Calculations on cadmium sulfide [R3m, no. 160] with Stillinger-Weber (force field) yield a cell volume per atom of 24.8 Å³/atom. As measured, CdS (F-43m) has a volume of 24.81 Å³/atom (diffraction).